First-principles data

We ran LDA on a neutral interstitial H atom in ZrGa3 (space group C2/m, No. 12) (32-atom simulation cell) and found that its density of states within about 0.4 eV of the Fermi level is 0.244 states/eV per atom. We ran MACE-MPA-0 (machine-learned potential) on Sn substituting for Al (next to 2 As and 2 P) in Al4PAs3 (space group Amm2) (1 in 32) and found that its substitution energy is 1.14 eV. We ran HSE06 on ordered Ga0.2Al0.8Sb(100) surface (space group Imm2, No. 44) (thickness t = 8.7 Å) and found that its ionization potential is 5.24 eV. When PtGa4 (space group Ccce, No. 68) is calculated with rev-vdW-DF2 (remark: doubtful: it includes the strain energy of another functional's geometry), the energy of formation is -0.27 eV per atom. We ran mBJ on SnGe2ZnO4 (space group Pmm2, No. 25) and found that its hole mass (harmonic mean over directions) is 1.116 m_e. We ran optB88-vdW on Co3Si (space group P63/mmc) and found that its density of states within about 0.2 eV of the Fermi level is 1.053 states/eV per atom. When a 2D sheet of orthorhombic GeSe (number of layers: 3) is calculated with LDA, the ionization potential is 4.74 eV. Measurements on GeSe (orthorhombic (GeS-type, Pnma)) find an ionisation energy of 5.47 eV (photoemission). When the (100) surface of TiVO4 (space group P-421m) (4.6 Å film) is calculated with r2SCAN, the work function is 5.53 eV. We ran PBE on NaBiS2(11-20) surface (space group R-3m, No. 166) (thickness t = 8.0 Å) and found that its ionization potential is 4.74 eV. We ran SevenNet-l3i5+D3(BJ) (machine-learned potential) on the (010) surface of PdCdO3 (space group Cc) (14.2 Å film) and found that its surface energy is 0.61 J/m². We ran PBEsol on a (10-10) film of TaN (about 8 Å thick, with V for the outermost Ta) and found that its work function is 3.87 eV. When VW2Si6 (space group C2/m) is calculated with PBEsol, the density of states within about 0.4 eV of the Fermi level is 0.275 states/eV per atom. When VPtNi(010) surface (space group Imm2, No. 44) (thickness t = 11.0 Å) is calculated with PBE, the mean distance to the nearest neighbour is 2.539 Å, the distance between the film's outermost nuclei is 9.176 Å and the shortest distance between two atoms is 2.477 Å. We ran HSEsol on a neutral Mg vacancy (site 1 of 2) in CaMg3H8 (space group Immm) (24-atom cell) and found that its theoretical widest gap near the Fermi level is 1.406 eV and its theoretical gap between filled and empty levels is 1.406 eV. When the (11-20) surface of KTiSe2 (space group R3m) (3.7 Å film) is calculated with PBE, the largest spin moment on one atom is 0.871 μB. We ran r2SCAN on neutral Mg on the Na site in NaMgBO3 (space group C2/c, No. 15) (relative to the pure elements, supercell of 36 atoms) and found that its defect formation energy is 2.76 eV. When neutral interstitial Si in CoNi3Si8 (space group Cmmm, No. 65) (relative to the pure elements, supercell of 24 atoms) is calculated with PBEsol, the defect formation energy is 4.30 eV. We ran PBE on ZrTi2N3(010) surface (space group Immm, No. 71) (thickness t = 4.4 Å) and found that its work function is 2.62 eV. When GaAlNAs(11-20) surface (space group P3m1, No. 156) (thickness t = 3.6 Å) is calculated with LDA (remark: doubtful: it includes the strain energy of another functional's geometry), the surface energy is 0.37 J/m². We ran r2SCAN on the (111) surface of antifluorite Mg2Sn (space group Fm-3m) (15.6 Å film) and found that its surface energy is 0.51 J/m². We ran LDA on the (100) surface of Ni3Fe (space group I4/mmm) (7.1 Å film) and found that its density of states within about 0.2 eV of the Fermi level is 1.139 states/eV per atom, its spin polarisation near the Fermi level is -62.40 % and its largest spin moment on one atom is 3.002 μB. When a 2D sheet of alpha-SnO (number of layers: 4) is calculated with LDA, the electron affinity is 4.07 eV. Measurements on SnO (P4/nmm) find an electron affinity of 3.8 eV (printed film about 4 nm thick, UPS). We ran LDA on a 2D sheet of HfSSe (space group P-3m1, No. 164) (number of layers: 3) and found that its electron affinity is 5.41 eV. When SiC(11-20) surface (space group P63/mmc, No. 194) (thickness t = 5.7 Å) is calculated with PBEsol, the work function is 6.21 eV. As measured, SiC (6H, P63mc) has a work function of 4.7 eV (300 K, n-type).